Relaxed structures from a DFT study of Ni on B's site in BAs (F-43m)

They can include metastable forms and reference structures, such as a clean host or a free molecule. Learned potentials proposed many of the starting structures, and made any amorphous part.

A periodic cell (As64B63Ni, charge -2, atomic moments summing to 0.8 μB), relaxed in r2SCAN:
128
Lattice="-9.5689 0 9.5689 0 9.5689 9.5689 -9.5689 9.5689 0" pbc="T T T"
As -3.586 3.584 3.584
As -5.983 5.978 3.585
As -8.371 8.377 3.573
As -10.757 10.765 3.572
B -4.787 4.779 4.785
B -7.183 7.179 4.78
B -9.568 9.569 4.776
B -11.957 11.951 4.78
As -5.987 3.58 5.984
As -8.373 5.976 5.978
As -3.587 5.979 5.98
As -10.764 8.374 5.973
As -5.979 8.37 5.976
As -13.163 10.763 5.977
As -8.373 10.764 5.975
As -10.766 13.158 5.974
B -7.189 4.774 7.186
B -9.571 7.175 7.173
B -4.782 7.18 7.181
B -11.964 9.566 7.174
B -7.176 9.569 7.173
B -14.365 11.947 7.186
B -9.569 11.961 7.173
B -11.958 14.35 7.18
As -8.385 3.566 8.381
As -10.766 5.977 8.372
As -5.979 5.975 8.37
As -13.164 8.372 8.371
As -8.372 8.37 8.37
As -3.574 8.379 8.368
As -15.575 10.754 8.382
As -10.766 10.764 8.37
As -5.977 10.764 8.369
As -13.164 13.156 8.37
As -8.374 13.159 8.371
As -10.762 15.557 8.367
Ni -9.51 0.073 9.505
B -9.572 4.779 9.569
B -11.965 7.175 9.566
B -7.175 7.174 9.569
B -14.364 9.565 9.569
B -9.57 9.567 9.568
B -4.779 9.569 9.564
B -16.734 11.975 9.604
B -11.965 11.96 9.568
B -7.175 11.961 9.565
B -14.348 14.359 9.577
B -9.57 14.357 9.566
B -11.959 16.743 9.583
As -10.761 3.569 10.758
As -13.161 5.976 10.763
As -8.374 5.977 10.763
As -15.571 8.374 10.76
As -10.767 8.37 10.765
As -5.975 8.375 10.761
As -13.163 10.762 10.762
As -8.371 10.765 10.764
As -3.574 10.765 10.753
As -15.538 13.169 10.76
As -10.764 13.158 10.761
As -5.976 13.158 10.762
As -13.154 15.551 10.752
As -8.371 15.556 10.758
As -10.769 17.927 10.768
As -17.882 10.825 10.869
B -11.954 4.779 11.951
B -14.36 7.181 11.952
B -9.569 7.174 11.962
B -4.777 7.179 11.957
B -16.713 9.599 11.996
B -11.965 9.568 11.961
B -7.176 9.566 11.961
B -19.107 11.995 11.996
B -14.352 11.965 11.963
B -9.57 11.961 11.961
B -4.782 11.952 11.954
B -16.742 14.356 11.963
B -11.959 14.359 11.956
B -7.183 14.35 11.954
B -9.586 16.743 11.957
B -11.957 19.12 11.955
As -10.767 5.976 13.159
As -13.162 8.37 13.158
As -8.374 8.373 13.159
As -15.531 10.762 13.174
As -10.765 10.763 13.157
As -5.979 10.763 13.16
As -17.946 13.176 13.174
As -13.153 13.162 13.15
As -8.373 13.156 13.161
As -15.546 15.555 13.151
As -10.755 15.551 13.151
As -13.155 17.953 13.151
B -11.965 11.965 14.348
B -14.352 14.355 14.349
B -9.58 14.36 14.344
B -11.96 16.748 14.343
B -14.351 19.126 14.348
B -11.955 7.182 14.356
B -14.355 9.576 14.351
B -9.573 9.565 14.358
B -7.189 11.947 14.362
B -16.742 11.965 14.352
B -19.128 14.354 14.352
B -16.744 16.741 14.35
As -13.177 10.762 15.526
As -15.55 13.157 15.548
As -10.763 13.171 15.533
As -17.947 15.531 15.531
As -13.154 15.555 15.542
As -15.544 17.944 15.539
As -10.763 8.374 15.566
As -8.386 10.754 15.57
B -11.999 9.6 16.708
B -14.354 11.965 16.739
B -9.608 11.976 16.728
B -16.744 14.351 16.74
B -11.966 14.357 16.738
B -19.11 16.708 16.713
B -14.355 16.742 16.739
B -16.741 19.103 16.737
As -10.872 10.828 17.875
As -13.177 13.178 17.942
As -15.535 15.532 17.942
As -17.894 17.836 17.889
B -11.998 11.996 19.103
B -14.356 14.356 19.125
B -16.718 16.708 19.107

A periodic cell (As64B63Ni, atomic moments summing to 0.8 μB), relaxed in r2SCAN:
128
Lattice="-9.5689 0 9.5689 0 9.5689 9.5689 -9.5689 9.5689 0" pbc="T T T"
As -3.587 3.588 3.584
As -5.98 5.98 3.585
As -8.373 8.373 3.583
As -10.762 10.763 3.582
B -2.389 2.39 4.779
B -9.566 4.789 4.777
B -4.784 4.783 4.783
B -7.177 7.177 4.78
B -9.568 9.568 4.779
B -4.789 9.566 4.777
As -5.982 3.587 5.981
As -8.372 5.981 5.977
As -3.587 5.982 5.98
As -10.763 8.373 5.975
As -5.981 8.373 5.977
As -13.156 10.765 5.976
As -8.373 10.764 5.975
As -10.764 13.157 5.976
B -4.783 2.39 7.175
B -7.179 4.784 7.175
B -2.389 4.784 7.174
B -9.569 7.177 7.172
B -4.785 7.178 7.174
B -11.96 9.569 7.172
B -7.177 9.569 7.172
B -9.568 11.96 7.172
As -8.377 3.588 8.372
As -10.765 5.983 8.368
As -5.981 5.981 8.369
As -13.155 8.372 8.368
As -8.373 8.373 8.369
As -3.589 8.377 8.37
As -15.549 10.759 8.37
As -10.764 10.765 8.369
As -5.983 10.766 8.368
As -13.157 13.158 8.37
As -8.372 13.155 8.368
As -10.759 15.549 8.37
B -7.162 2.403 9.565
B -14.355 4.787 9.566
B -9.57 4.786 9.565
B -4.785 4.785 9.562
B -11.961 7.177 9.566
B -7.176 7.177 9.566
B -2.405 7.161 9.563
B -14.35 9.566 9.565
B -9.568 9.569 9.566
B -4.786 9.571 9.565
B -11.96 11.961 9.565
B -7.176 11.961 9.566
B -9.567 14.35 9.565
As -10.767 3.591 10.757
As -13.156 5.981 10.762
As -8.374 5.982 10.761
As -15.545 8.368 10.758
As -10.765 8.372 10.763
As -5.981 8.375 10.761
As -17.878 10.822 10.828
As -13.155 10.763 10.76
As -8.372 10.765 10.762
As -3.591 10.767 10.758
As -15.54 13.166 10.762
As -10.763 13.155 10.76
As -5.981 13.157 10.762
As -13.165 15.54 10.762
As -8.369 15.546 10.757
As -10.823 17.877 10.828
B -9.565 2.406 11.968
B -11.959 4.786 11.958
B -7.177 4.785 11.955
B -14.349 7.177 11.959
B -9.568 7.177 11.96
B -4.784 7.177 11.955
B -16.728 9.566 11.968
B -11.96 9.569 11.959
B -7.177 9.569 11.959
B -2.406 9.565 11.969
B -14.352 11.96 11.954
B -9.568 11.961 11.959
B -4.786 11.959 11.958
B -11.96 14.352 11.954
B -7.177 14.351 11.959
B -9.565 16.728 11.968
As -10.765 5.983 13.156
As -13.155 8.374 13.156
As -8.373 8.374 13.156
As -15.54 10.768 13.159
As -10.764 10.764 13.154
As -5.982 10.765 13.157
As -17.942 13.167 13.16
As -13.157 13.157 13.15
As -8.373 13.155 13.156
As -10.767 15.54 13.159
As -15.55 15.55 13.152
As -13.166 17.943 13.16
B -9.569 4.782 14.346
B -7.175 7.176 14.349
B -4.782 9.568 14.347
B -16.748 11.959 14.345
B -11.962 11.962 14.346
B -14.353 14.353 14.346
B -11.959 16.748 14.345
B -11.957 7.181 14.356
B -9.569 9.569 14.353
B -7.181 11.957 14.357
As -13.175 10.771 15.529
As -15.553 13.157 15.541
As -10.77 13.174 15.53
As -17.94 15.535 15.534
As -13.156 15.553 15.541
As -15.535 17.941 15.534
As -10.759 8.378 15.556
As -8.378 10.758 15.557
B -11.987 9.576 16.721
B -14.359 11.964 16.739
B -9.576 11.985 16.723
B -16.743 14.35 16.74
B -11.963 14.358 16.74
B -19.125 16.722 16.725
B -14.35 16.744 16.74
B -16.722 19.125 16.727
As -10.879 10.878 17.864
As -13.184 13.183 17.935
As -15.531 15.531 17.937
As -17.851 17.851 17.889
Ni -9.587 9.586 19.084
B -12.004 12.004 19.125
B -16.706 16.706 19.126

A periodic cell (As27B26Ni, charge +1), relaxed in HSE06 with forces of up to 0.17 eV/Å left:
54
Lattice="-7.1767 0 7.1767 0 7.1767 7.1767 -7.1767 7.1767 0" pbc="T T T"
B -2.467 2.47 0.042
B -4.709 4.709 0.042
B -2.388 0.02 2.372
B -4.796 2.381 2.436
B -2.379 4.798 2.435
B -4.787 7.159 2.372
As -3.587 3.59 3.602
As -5.985 5.985 3.581
As -8.367 8.37 3.581
B -7.197 2.423 4.793
B -9.565 4.79 4.786
B -4.791 4.793 4.782
B -11.942 7.166 4.798
B -7.176 7.178 4.781
B -2.41 7.19 4.798
B -9.561 9.562 4.782
B -4.787 9.565 4.786
B -7.155 11.932 4.793
As -5.994 3.613 5.976
As -8.37 5.985 5.977
As -3.606 5.994 5.978
As -10.746 8.361 5.978
As -5.981 8.371 5.977
As -8.358 10.743 5.976
B -4.779 2.401 7.122
B -2.396 4.778 7.123
B -7.181 4.799 7.189
B -9.558 7.172 7.188
B -4.794 7.183 7.188
B -7.171 9.557 7.189
As -8.381 3.616 8.382
As -10.739 5.972 8.382
As -5.986 5.99 8.381
As -13.111 8.426 8.405
As -8.366 8.365 8.381
As -3.613 8.384 8.382
As -5.971 10.738 8.382
As -10.765 10.766 8.382
As -8.417 13.107 8.406
B -7.189 2.396 9.552
B -4.786 4.787 9.564
B -7.176 7.177 9.594
B -9.566 9.57 9.564
B -7.163 11.959 9.551
As -8.354 5.995 10.806
As -10.771 8.384 10.757
As -5.999 8.361 10.805
As -13.148 10.752 10.753
As -8.38 10.781 10.753
As -10.758 13.148 10.757
As -8.547 8.568 13.166
As -10.765 10.766 13.151
As -12.982 12.965 13.166
Ni -7.176 7.178 14.131

A periodic cell (As27B26Ni, net moment 1 μB), relaxed in HSE06 with forces of up to 0.25 eV/Å left:
54
Lattice="-7.1767 0 7.1767 0 7.1767 7.1767 -7.1767 7.1767 0" pbc="T T T"
B -4.73 4.737 0.009
B -2.389 0.018 2.405
B -4.785 2.39 2.419
B -0.006 2.407 2.408
B -7.162 4.782 2.408
B -2.381 4.798 2.419
B -4.777 7.171 2.405
As -3.584 3.595 3.603
As -5.974 5.985 3.604
As -8.369 8.381 3.605
B -7.198 2.43 4.771
B -9.565 4.79 4.788
B -4.779 4.79 4.804
B -11.932 7.161 4.774
B -7.172 7.182 4.798
B -9.565 9.574 4.804
As -5.993 3.598 5.982
As -8.371 5.985 5.984
As -3.584 6.003 5.983
As -10.76 8.362 5.983
As -5.972 8.38 5.984
As -8.351 10.767 5.982
B -4.8 2.381 7.153
B -9.613 2.452 7.186
B -7.177 4.795 7.191
B -2.368 4.807 7.152
B -9.563 7.177 7.192
B -4.781 7.188 7.192
B -7.166 9.571 7.191
As -8.376 3.602 8.379
As -10.757 5.977 8.379
As -5.978 5.991 8.379
As -8.365 8.375 8.379
As -3.586 8.387 8.379
As -10.76 10.77 8.38
As -5.967 10.764 8.38
As -13.132 8.408 8.469
As -8.39 13.133 8.469
B -4.78 4.791 9.57
B -7.172 7.183 9.587
B -9.564 9.574 9.57
As -8.358 5.994 10.791
As -10.766 8.381 10.76
As -5.985 8.371 10.791
As -13.151 10.762 10.758
As -8.369 10.78 10.757
As -10.754 13.161 10.76
B -14.323 11.935 11.948
B -9.589 7.204 11.951
B -11.955 9.576 11.965
As -8.509 8.535 13.111
As -13.012 13.007 13.111
As -10.759 10.771 13.163
Ni -7.172 7.182 14.207

A periodic cell (As27B26Ni, charge -1, net moment 2 μB), relaxed in HSE06:
54
Lattice="-7.1767 0 7.1767 0 7.1767 7.1767 -7.1767 7.1767 0" pbc="T T T"
B -2.433 2.436 0.003
B -4.743 4.743 0.003
B -4.793 2.384 2.409
As -3.588 3.589 3.593
As -5.983 5.984 3.577
As -8.369 8.371 3.577
B -9.569 4.784 4.789
B -4.79 4.791 4.793
B -7.176 7.178 4.787
B -9.562 9.564 4.793
B -4.783 9.571 4.789
As -5.986 3.588 5.981
As -8.372 5.982 5.98
As -3.585 5.988 5.981
As -10.767 8.368 5.981
As -5.98 8.373 5.98
As -8.366 10.768 5.981
B -7.177 4.788 7.187
B -9.567 7.176 7.187
B -4.785 7.179 7.187
B -11.952 9.579 7.187
B -7.175 9.568 7.187
B -9.576 11.953 7.187
As -8.373 3.588 8.375
As -10.767 5.98 8.376
As -5.981 5.983 8.379
As -13.121 8.411 8.412
As -8.371 8.372 8.379
As -3.586 8.376 8.376
As -10.764 10.766 8.363
As -5.979 10.768 8.375
As -8.408 13.121 8.412
B -9.559 4.795 9.586
B -11.958 7.19 9.576
B -7.176 7.178 9.589
B -14.339 9.573 9.575
B -9.57 9.573 9.577
B -11.958 11.96 9.577
B -7.19 11.959 9.575
B -9.57 14.342 9.576
As -8.365 5.988 10.793
As -10.773 8.365 10.756
As -5.987 8.367 10.793
As -13.166 10.756 10.755
As -8.363 10.776 10.755
As -10.756 13.167 10.756
B -9.595 7.208 11.956
B -7.207 9.599 11.957
B -14.321 11.933 11.957
B -11.934 14.324 11.956
As -8.505 8.512 13.1
As -13.024 13.021 13.1
As -10.764 10.766 13.167
Ni -7.176 7.178 14.209

A periodic cell (As27B26Ni, charge -2, net moment 1 μB), relaxed in HSE06 with forces of up to 0.22 eV/Å left:
54
Lattice="-7.1767 0 7.1767 0 7.1767 7.1767 -7.1767 7.1767 0" pbc="T T T"
B -4.784 2.393 2.394
B -7.196 4.785 2.419
B -9.568 7.158 2.42
As -3.584 3.594 3.592
As -5.977 5.988 3.587
As -8.367 8.377 3.587
B -9.568 4.786 4.795
B -4.782 4.793 4.803
B -7.172 7.182 4.798
B -9.562 9.571 4.803
As -5.98 3.58 5.987
As -8.371 5.984 5.987
As -3.568 5.99 5.987
As -10.775 8.374 5.987
As -5.973 8.381 5.987
As -8.365 10.784 5.986
B -7.171 4.786 7.19
B -9.57 7.183 7.19
B -4.774 7.182 7.189
B -11.957 9.577 7.213
B -7.173 9.579 7.19
B -9.563 11.965 7.212
As -8.363 3.577 8.374
As -10.78 5.991 8.374
As -5.973 5.984 8.38
As -13.131 8.406 8.447
As -8.371 8.381 8.38
As -3.564 8.374 8.374
As -10.76 10.771 8.367
As -5.981 10.789 8.374
As -8.387 13.14 8.439
B -9.56 4.795 9.571
B -11.95 7.207 9.599
B -7.172 7.182 9.582
B -14.326 9.582 9.599
B -9.567 9.579 9.584
B -11.952 11.963 9.585
As -8.366 5.988 10.78
As -10.763 8.371 10.766
As -5.978 8.376 10.78
As -13.161 10.768 10.765
As -8.358 10.775 10.765
As -10.756 13.172 10.765
B -9.589 7.215 11.946
B -7.204 9.599 11.948
B -14.318 11.94 11.947
B -11.933 14.326 11.947
B -11.952 9.58 11.972
As -8.458 8.473 13.078
As -13.065 13.066 13.078
As -10.759 10.771 13.175
Ni -7.168 7.186 14.269
B -9.578 9.592 14.335
B -11.942 11.95 14.334

A periodic cell (As27B26Ni, charge -3), relaxed in HSE06:
54
Lattice="-7.1767 0 7.1767 0 7.1767 7.1767 -7.1767 7.1767 0" pbc="T T T"
As -5.996 5.981 3.549
As -8.374 8.357 3.549
As -3.596 3.582 3.57
B -4.802 4.786 4.778
B -7.185 7.17 4.775
B -9.568 9.552 4.778
As -5.989 3.563 5.97
As -8.382 5.971 5.97
As -3.579 5.971 5.971
As -10.792 8.366 5.97
As -5.987 8.368 5.969
As -8.383 10.776 5.971
B -7.183 4.771 7.172
B -9.583 7.172 7.173
B -4.787 7.166 7.172
Ni -0.016 7.164 7.154
B -11.953 9.581 7.215
B -7.189 9.568 7.172
B -9.6 11.929 7.217
As -8.373 3.554 8.355
As -10.8 5.982 8.356
As -5.987 5.971 8.366
As -13.139 8.396 8.388
As -8.383 8.367 8.367
As -3.571 8.356 8.356
As -10.776 10.755 8.356
As -5.999 10.784 8.355
As -8.416 13.112 8.392
B -9.569 4.785 9.549
B -4.8 9.555 9.549
B -11.966 7.213 9.572
B -7.185 7.169 9.573
B -14.32 9.564 9.569
B -9.581 9.564 9.579
B -7.228 11.949 9.571
B -11.968 11.95 9.579
B -9.583 14.302 9.574
As -8.38 5.975 10.774
As -10.772 8.351 10.76
As -5.99 8.365 10.773
As -13.182 10.76 10.76
As -8.365 10.754 10.76
As -10.777 13.165 10.76
B -9.588 7.213 11.948
B -11.959 14.303 11.949
B -11.962 9.571 11.959
B -7.226 9.572 11.952
B -14.32 11.945 11.952
B -9.584 11.946 11.958
As -8.413 8.399 13.112
As -13.136 13.117 13.113
As -10.773 10.759 13.17
B -9.573 9.559 14.307
B -11.974 11.957 14.307

A periodic cell (As27B26Ni, charge -1), relaxed in HSE06 with forces of up to 0.19 eV/Å left:
54
Lattice="-7.1767 0 7.1767 0 7.1767 7.1767 -7.1767 7.1767 0" pbc="T T T"
B -4.782 2.388 2.393
B -7.169 4.773 2.428
B -9.565 7.179 2.421
B -4.789 7.176 2.418
B -7.184 9.581 2.425
As -3.588 3.59 3.593
As -5.974 5.975 3.613
As -8.378 8.38 3.613
B -4.775 4.782 4.813
B -7.176 7.178 4.805
B -9.576 9.575 4.813
As -5.997 3.578 5.978
As -8.379 5.977 5.984
As -3.568 6 5.981
As -10.783 8.356 5.98
As -5.973 8.379 5.985
As -8.355 10.778 5.978
B -4.827 2.356 7.177
B -7.179 4.782 7.186
B -9.577 7.174 7.187
B -4.774 7.181 7.187
B -7.173 9.574 7.186
B -9.525 11.999 7.178
As -8.378 3.58 8.367
As -10.785 5.978 8.366
As -5.978 5.982 8.369
As -8.374 8.373 8.369
As -3.567 8.377 8.366
As -10.765 10.766 8.366
As -5.974 10.776 8.367
As -13.183 8.371 8.487
As -8.348 13.159 8.493
B -9.569 4.791 9.57
B -7.176 7.178 9.571
B -9.57 9.571 9.568
B -11.958 11.961 9.568
As -8.37 5.985 10.767
As -10.77 8.371 10.753
As -5.982 8.371 10.767
As -13.159 10.761 10.753
As -8.37 10.771 10.754
As -10.76 13.161 10.755
B -9.588 7.208 11.931
B -7.202 9.599 11.925
B -14.326 11.934 11.925
B -11.94 14.325 11.931
B -11.957 9.574 11.962
B -9.572 11.959 11.962
As -8.455 8.483 13.073
As -13.072 13.052 13.073
As -10.764 10.766 13.163
Ni -7.18 7.174 14.272
B -9.584 9.594 14.325
B -11.944 11.939 14.325

A periodic cell (As27B26Ni, charge -1), relaxed in HSE06:
54
Lattice="-7.1767 0 7.1767 0 7.1767 7.1767 -7.1767 7.1767 0" pbc="T T T"
B -4.789 2.386 2.403
B -7.182 4.776 2.411
B -9.571 7.171 2.408
B -4.781 7.185 2.408
B -7.17 9.579 2.411
As -3.588 3.59 3.593
As -5.982 5.983 3.59
As -8.371 8.372 3.59
B -9.571 4.783 4.788
B -4.786 4.788 4.798
B -7.176 7.178 4.798
B -9.566 9.567 4.798
As -5.989 3.584 5.98
As -8.376 5.98 5.982
As -3.579 5.991 5.981
As -10.773 8.364 5.981
As -5.976 8.376 5.983
As -8.363 10.772 5.98
B -4.797 2.384 7.181
B -7.177 4.786 7.186
B -9.572 7.176 7.186
B -4.779 7.179 7.186
B -7.175 9.57 7.187
B -9.555 11.971 7.182
As -8.375 3.585 8.37
As -10.773 5.979 8.37
As -5.98 5.984 8.374
As -13.144 8.398 8.448
As -8.373 8.372 8.374
As -3.579 8.377 8.37
As -10.765 10.766 8.364
As -5.976 10.77 8.37
As -8.385 13.133 8.448
B -9.562 4.793 9.58
B -7.176 7.178 9.58
B -9.57 9.572 9.572
B -11.959 11.961 9.572
As -8.366 5.987 10.782
As -10.77 8.369 10.756
As -5.986 8.368 10.782
As -13.162 10.76 10.756
As -8.366 10.772 10.756
As -10.759 13.164 10.757
B -9.591 7.208 11.947
B -7.205 9.599 11.944
B -14.323 11.933 11.944
B -11.938 14.324 11.947
B -11.958 9.572 11.965
As -8.48 8.495 13.09
As -13.049 13.037 13.09
As -10.765 10.766 13.166
Ni -7.176 7.178 14.24
B -9.597 9.603 14.342
B -11.932 11.93 14.342

A periodic cell (As27B26Ni, net moment 1 μB), relaxed in HSE06:
54
Lattice="-7.1767 0 7.1767 0 7.1767 7.1767 -7.1767 7.1767 0" pbc="T T T"
Ni -7.176 7.178 0.075
B -2.417 0.004 2.413
As -3.588 3.59 3.579
As -5.984 5.985 3.579
As -8.368 8.371 3.579
B -2.388 2.391 4.78
B -9.57 4.783 4.787
B -4.787 4.788 4.781
B -7.176 7.178 4.784
As -5.984 3.591 5.972
As -8.372 5.982 5.975
As -3.59 5.984 5.972
As -10.762 8.371 5.972
As -5.98 8.374 5.975
As -8.368 10.764 5.972
B -4.759 2.419 7.161
B -7.175 4.787 7.177
B -2.416 4.76 7.161
B -9.567 7.178 7.177
B -4.785 7.177 7.177
B -7.177 9.568 7.177
As -8.371 3.588 8.361
As -10.766 5.981 8.361
As -5.981 5.983 8.368
As -8.371 8.372 8.368
As -3.586 8.375 8.361
As -10.764 10.766 8.373
As -5.981 10.768 8.361
As -13.043 8.489 8.478
As -8.486 13.044 8.478
B -7.175 2.419 9.589
B -9.566 4.787 9.565
B -4.787 4.789 9.573
B -11.935 7.175 9.589
B -7.176 7.178 9.571
B -9.565 9.566 9.573
B -4.786 9.569 9.565
B -7.177 11.936 9.589
As -8.371 5.982 10.762
As -10.755 8.369 10.772
As -5.981 8.374 10.762
As -13.162 10.776 10.771
As -8.367 10.757 10.771
As -10.774 13.163 10.772
B -9.576 7.18 11.951
B -4.776 7.176 11.951
B -11.959 9.572 11.964
B -7.182 9.577 11.952
B -14.346 11.955 11.952
As -8.437 8.44 13.091
As -13.091 13.092 13.091
As -10.764 10.766 13.162
B -9.581 9.583 14.339
B -11.948 11.949 14.339

A periodic cell (As27B26Ni, net moment 1 μB), relaxed in DD-RSH-CAM with forces of up to 0.10 eV/Å left:
54
Lattice="-7.1767 0 7.1767 0 7.1767 7.1767 -7.1767 7.1767 0" pbc="T T T"
B -4.738 4.746 0.009
B -4.787 2.392 2.412
B -7.169 4.783 2.413
B -9.571 7.188 2.414
B -4.773 7.177 2.414
B -7.175 9.583 2.413
As -3.583 3.594 3.599
As -5.974 5.985 3.603
As -8.369 8.38 3.603
B -7.196 2.432 4.766
B -9.567 4.788 4.792
B -4.78 4.79 4.804
B -11.925 7.162 4.767
B -7.172 7.183 4.799
B -9.564 9.575 4.804
As -5.989 3.593 5.985
As -8.37 5.986 5.987
As -3.581 5.999 5.985
As -10.762 8.366 5.985
As -5.974 8.38 5.987
As -8.355 10.772 5.985
B -9.606 2.442 7.186
B -4.788 2.391 7.166
B -7.175 4.792 7.191
B -2.379 4.797 7.166
B -9.564 7.179 7.191
B -4.779 7.186 7.191
B -7.169 9.573 7.191
As -8.371 3.595 8.38
As -10.761 5.982 8.38
As -5.977 5.989 8.379
As -8.366 8.376 8.38
As -3.583 8.384 8.38
As -10.76 10.771 8.379
As -5.973 10.77 8.379
As -13.1 8.432 8.486
As -8.421 13.11 8.486
B -9.557 4.797 9.589
B -7.172 7.183 9.585
B -9.564 9.575 9.576
B -11.957 11.967 9.576
As -8.36 5.993 10.786
As -10.767 8.371 10.763
As -5.983 8.373 10.786
As -13.161 10.762 10.762
As -8.359 10.78 10.762
As -10.754 13.171 10.763
B -9.595 7.203 11.943
B -14.325 11.933 11.943
B -11.954 9.577 11.968
As -8.524 8.543 13.064
As -12.996 13 13.065
As -10.76 10.771 13.179
Ni -7.172 7.183 14.2

A periodic cell (As27B26Ni, charge -2, net moment 1 μB), relaxed in DD-RSH-CAM:
54
Lattice="-7.1767 0 7.1767 0 7.1767 7.1767 -7.1767 7.1767 0" pbc="T T T"
B -4.787 2.391 2.395
B -7.2 4.788 2.414
B -9.567 7.154 2.416
As -3.584 3.594 3.589
As -5.981 5.991 3.58
As -8.363 8.374 3.58
B -9.569 4.784 4.798
B -4.786 4.795 4.8
B -7.172 7.183 4.799
B -9.559 9.569 4.8
As -5.977 3.58 5.988
As -8.37 5.984 5.988
As -3.57 5.987 5.987
As -10.775 8.377 5.987
As -5.974 8.381 5.988
As -8.367 10.784 5.987
B -7.171 4.785 7.191
B -9.57 7.183 7.191
B -4.774 7.181 7.191
B -11.947 9.586 7.221
B -7.174 9.579 7.191
B -9.573 11.957 7.22
As -8.362 3.575 8.375
As -10.78 5.991 8.376
As -5.974 5.984 8.383
As -13.115 8.418 8.436
As -8.371 8.38 8.383
As -3.565 8.374 8.376
As -10.759 10.772 8.363
As -5.982 10.789 8.375
As -8.401 13.128 8.427
B -9.557 4.797 9.572
B -11.951 7.211 9.595
B -7.172 7.182 9.588
B -14.321 9.579 9.594
B -9.568 9.579 9.59
B -11.952 11.962 9.59
As -8.367 5.988 10.786
As -10.766 8.361 10.768
As -5.977 8.376 10.786
As -13.17 10.765 10.768
As -8.35 10.777 10.766
As -10.753 13.18 10.766
B -9.589 7.217 11.951
B -11.951 9.58 11.974
B -7.206 9.599 11.953
B -14.316 11.942 11.953
B -11.932 14.324 11.951
As -8.47 8.482 13.071
As -13.052 13.057 13.071
As -10.76 10.771 13.184
Ni -7.165 7.189 14.237
B -9.578 9.59 14.339
B -11.943 11.951 14.339

A periodic cell (As27B26Ni, charge -3), relaxed in DD-RSH-CAM:
54
Lattice="-7.1767 0 7.1767 0 7.1767 7.1767 -7.1767 7.1767 0" pbc="T T T"
As -5.997 5.982 3.548
As -8.373 8.357 3.548
As -3.596 3.582 3.569
B -4.801 4.787 4.777
B -7.185 7.17 4.775
B -9.569 9.552 4.777
As -5.988 3.564 5.969
As -8.383 5.971 5.97
As -3.578 5.971 5.97
As -10.792 8.366 5.969
As -5.987 8.368 5.969
As -8.384 10.775 5.97
Ni -0.018 7.162 7.149
B -7.182 4.771 7.173
B -9.584 7.172 7.173
B -4.786 7.166 7.173
B -11.956 9.578 7.215
B -7.189 9.568 7.172
B -9.598 11.929 7.217
As -8.372 3.554 8.355
As -10.801 5.982 8.356
As -5.987 5.971 8.367
As -13.145 8.39 8.383
As -8.384 8.368 8.367
As -3.57 8.356 8.356
As -10.777 10.754 8.353
As -5.999 10.785 8.355
As -8.413 13.115 8.388
B -9.569 4.786 9.549
B -4.801 9.554 9.549
B -11.968 7.214 9.571
B -7.185 7.169 9.574
B -14.319 9.564 9.568
B -9.581 9.564 9.58
B -11.967 11.95 9.58
B -7.229 11.95 9.57
B -9.581 14.302 9.573
As -8.381 5.974 10.775
As -10.771 8.348 10.761
As -5.989 8.365 10.773
As -13.184 10.762 10.761
As -8.363 10.753 10.761
As -10.777 13.168 10.762
B -9.584 7.215 11.951
B -11.962 9.571 11.959
B -7.226 9.571 11.954
B -14.32 11.947 11.954
B -9.584 11.946 11.958
B -11.962 14.302 11.951
As -8.409 8.399 13.116
As -13.138 13.118 13.117
As -10.773 10.759 13.171
B -9.572 9.558 14.307
B -11.975 11.958 14.307

A periodic cell (As27B26Ni, charge -3, net moment 2 μB), relaxed in DD-RSH-CAM with forces of up to 0.18 eV/Å left:
54
Lattice="-7.1767 0 7.1767 0 7.1767 7.1767 -7.1767 7.1767 0" pbc="T T T"
As -3.597 3.581 3.569
As -5.992 5.976 3.568
As -8.379 8.362 3.568
B -4.796 4.782 4.791
B -7.185 7.169 4.794
B -9.574 9.558 4.791
B -4.785 9.57 4.79
As -5.997 3.57 5.97
As -8.384 5.97 5.969
As -3.584 5.982 5.971
As -10.786 8.358 5.97
As -5.986 8.368 5.969
As -8.373 10.77 5.971
B -7.189 4.775 7.184
B -9.581 7.165 7.184
B -4.789 7.173 7.184
B -11.965 9.569 7.203
B -7.182 9.564 7.184
B -9.585 11.944 7.205
As -10.775 10.756 8.349
As -8.38 3.565 8.356
As -10.791 5.973 8.357
As -5.991 5.975 8.361
As -13.132 8.402 8.422
As -8.38 8.364 8.361
As -3.579 8.365 8.357
As -5.991 10.774 8.357
As -8.423 13.105 8.438
B -9.571 4.784 9.562
B -11.963 7.194 9.583
B -7.185 7.169 9.578
B -14.338 9.569 9.582
B -9.578 9.562 9.578
B -4.799 9.555 9.562
B -7.209 11.943 9.586
B -11.969 11.953 9.578
B -9.589 14.322 9.588
As -8.38 5.975 10.764
As -10.78 8.348 10.75
As -5.99 8.364 10.764
As -13.185 10.751 10.75
As -8.363 10.761 10.753
As -10.77 13.168 10.752
B -9.601 7.205 11.937
B -7.218 9.586 11.94
B -14.328 11.931 11.939
B -11.946 14.312 11.938
B -9.586 11.945 11.967
As -8.487 8.478 13.054
As -13.057 13.041 13.054
As -10.774 10.758 13.167
Ni -7.199 7.156 14.23
B -9.595 9.581 14.333
B -11.952 11.934 14.333
